First-principles data

In the lab, WSi2 (I4/mmm) shows a highest zone-centre phonon of 450 cm⁻¹ (film, Raman scattering). Within DFT-PBEsol, tetragonal WSi₂ [I4/mmm] ((001)-plane biaxial strain: -1.5%) (remark: without LO-TO splitting) is found to have a highest zone-center phonon of 442 cm⁻¹.
Experiment gives unstrained SiC (3-layer polytype, F-43m) a highest zone-centre phonon of 795 cm⁻¹ (Raman). 4H-SiC [P6₃mc] (+2% uniaxial deformation along [112̄0], cell otherwise fixed) was studied in GFN1-xTB (tight binding) (remark: without LO-TO splitting), where its highest zone-center phonon equals 745 cm⁻¹.
Within SevenNet-l3i5 (machine-learned potential), HgCuAgI₄ [P222] ((100)-plane biaxial strain: +0.8%) (remark: without LO-TO splitting) is found to have a highest zone-center phonon of 134 cm⁻¹.
Within PBE+D3(BJ), HgCdSeTe [R3m] (remark: without LO-TO splitting) is found to have a highest zone-center phonon of 161 cm⁻¹.
Within DFT-PBE, HfZrO4 [P-4m2] (-0.8% biaxial strain in the (001) plane) (remark: without LO-TO splitting) is found to have a highest zone-center phonon of 657 cm⁻¹.
C54-TiSi₂ was studied in PET-MAD-S 1.6 (machine-learned potential) (remark: without LO-TO splitting), where its highest zone-center phonon equals 426 cm⁻¹.
As measured, unstrained HfSiO4 (I41/amd) has a highest zone-centre phonon of 1022 cm⁻¹ (powder, Raman spectroscopy). HfSiO4 [Cmmm] (-3% biaxial strain in the (001) plane) was studied in optB88-vdW (remark: without LO-TO splitting), where its highest zone-center phonon equals 929 cm⁻¹.
Pb₃Ge₇C₂ [Cm] was studied in PET-OMAD-S (machine-learned potential) (remark: without LO-TO splitting), where its highest zone-center phonon equals 726 cm⁻¹.
PtVSi [F4̄3m] was studied in DFT-PBEsol (remark: without LO-TO splitting), where its highest zone-center phonon equals 291 cm⁻¹.
GeHf₂N₄ [Pm] was studied in MACE-MPA-0 (machine-learned potential) (remark: without LO-TO splitting), where its highest zone-center phonon equals 700 cm⁻¹.
Measurements on unstrained GeTe (rhombohedral ferroelectric, R3m) find a highest zone-centre phonon of 127 cm⁻¹ (Raman scattering). Within DFT-r2SCAN, α-GeTe [R3m] ((112̄0)-plane biaxial strain: +1.6%) (remark: without LO-TO splitting) is found to have a highest zone-center phonon of 160 cm⁻¹.
GaAl₂InO₆ [R3] ((0001)-plane biaxial strain: +3%) was studied in DFT-r2SCAN (remark: without LO-TO splitting), where its highest zone-center phonon equals 671 cm⁻¹.
Within PET-OMAD-S (machine-learned potential), Zr₂Hf₅C₇ [C2/m] (remark: without LO-TO splitting) is found to have a highest zone-center phonon of 657 cm⁻¹.
Within PBE+D3(BJ), HfSSe [P-3m1] (remark: without LO-TO splitting) is found to have a highest zone-center phonon of 318 cm⁻¹.
Within DFT-PBEsol, GeSiN₂O [Cc] (uniaxial strain ε = -2% along [010]) (remark: without LO-TO splitting) is found to have a highest zone-center phonon of 979 cm⁻¹.
Within rev-vdW-DF2, YN [Fm3̄m] (in the LuN lattice) (remark: without LO-TO splitting) is found to have a highest zone-center phonon of 259 cm⁻¹.